Simulation summary

Task: estimate the rVV10 result for YHBr2 (P6_3/mmc) ((0001) plane strained biaxially by +1.2%).
Answer: V/N 22.8 Å³ per atom

Q: What does DFT-HSE06 give for NbAu4 (I4/m)?
A: The V/N is 17.3 Å³ per atom.

Task: estimate the DFT-HSE06 result for GdAuZn2Ga (I-4m2).
Answer: V/N 19.2 Å³ per atom

Q: What does rev-vdW-DF2 give for Cs3Rb3Au4I2 (C2/m)?
A: The V/N is 48.9 Å³ per atom.

Task: estimate the rigid-ion Morse (force field) result for Ti2GeO6 (P-31m).
Answer: V/N 10.0 Å³ per atom

Task: estimate the DFT-r2SCAN result for Ag3AsO4 (P-43n).
Answer: V/N 14.5 Å³ per atom
When it is measured, the volume is 14.31 Å³/atom (diffraction).

Q: What does DFT-PBEsol give for ordered Ga0.25Al0.75N (P-43m) ((111) plane strained biaxially by +1.5%)?
A: The V/N is 11.0 Å³ per atom.

Task: estimate the r2SCAN+D3(BJ)-ATM result for AgScBaSe3 (Cmcm).
Answer: V/N 25.2 Å³ per atom

Q: What does DFT (LDA) give for TaAu3SSe3 (R3m)?
A: The V/N is 25.7 Å³ per atom.

Q: What does TM give for GaRhLa2 (P4/mmm)?
A: The V/N is 24.0 Å³ per atom.

Task: estimate the PET-OMat-S (machine-learned potential) result for RbH2SI (Pmma).
Answer: V/N 34.8 Å³ per atom

Q: What does DFT-r2SCAN give for ordered MgPbS1.5Se0.5 (R3m)?
A: The V/N is 29.0 Å³ per atom.

Task: estimate the PET-OMAD-S (machine-learned potential) result for PdRhBa2 (R3m) (+2.25% strain applied along the [1-100] axis).
Answer: V/N 37.2 Å³ per atom

Q: What does DFT-PBEsol give for ThLi2K2O4 (C2/m) ((001) plane strained biaxially by -1.5%)?
A: The V/N is 15.5 Å³ per atom.

Task: estimate the PET-OMat-S (machine-learned potential) result for stannite-type HgCu2SiTe4.
Answer: V/N 28.7 Å³ per atom

Task: estimate the DFT-r2SCAN result for rocksalt BaO ((001) plane strained biaxially by -1.2%).
Answer: V/N 21.0 Å³ per atom

Q: What does rev-vdW-DF2 give for SnHfS4 (P-3m1)?
A: The V/N is 22.7 Å³ per atom.

Q: What does DFT-PBEsol give for ordered In0.25Ga0.75P0.25As0.75 (Pmm2)?
A: The V/N is 23.3 Å³ per atom.

Task: estimate the PET-OMat-S (machine-learned potential) result for Al3CuNbTi (R3m).
Answer: V/N 15.3 Å³ per atom

Q: What does PBEsol+D3 give for Cd3Te2Cl2 (I2_13)?
A: The V/N is 25.1 Å³ per atom.

Q: What does DFT-r2SCAN give for Y2AsN (P4/mmm) (P = 10 GPa)?
A: The V/N is 18.5 Å³ per atom.

Q: What does HSE06+D3(BJ) give for Sr2SCl2 (P-3m1)?
A: The V/N is 27.5 Å³ per atom.

Task: estimate the DFT-HSE06 result for Al4CuAg2Ir (P3m1).
Answer: V/N 15.8 Å³ per atom

Q: What does optB88-vdW give for Ca2ZnTe2S (Immm)?
A: The V/N is 27.2 Å³ per atom.

Q: What does DFT-r2SCAN give for ordered Cd0.5Zn0.5Se0.75Te0.25 (R3m)?
A: The V/N is 27.2 Å³ per atom.

Task: estimate the r2SCAN+SOC result for ordered K0.5Na0.5SnBi (P4mm).
Answer: V/N 37.8 Å³ per atom

Q: What does DFT-PBEsol give for Cr2LaSi2C (P4/mmm)?
A: The V/N is 14.1 Å³ per atom.

Q: What does DFT-r2SCAN give for Mg2CdZnTe4 (P-4m2) (at 6 GPa)?
A: The V/N is 29.3 Å³ per atom.

Q: What does vdW-DF3-opt1 give for CdZn2Ga (P4/mmm)?
A: The V/N is 17.4 Å³ per atom.

Task: estimate the DFT (LDA) result for BaAuAlGe2 (I4mm).
Answer: V/N 21.5 Å³ per atom

Q: What does DFT-PBEsol give for Cd3PbSeS3 (Cm)?
A: The V/N is 27.3 Å³ per atom.

Q: What does MACE-MPA-0 (machine-learned potential) give for Ag2GeCdCl6 (R3)?
A: The V/N is 25.3 Å³ per atom.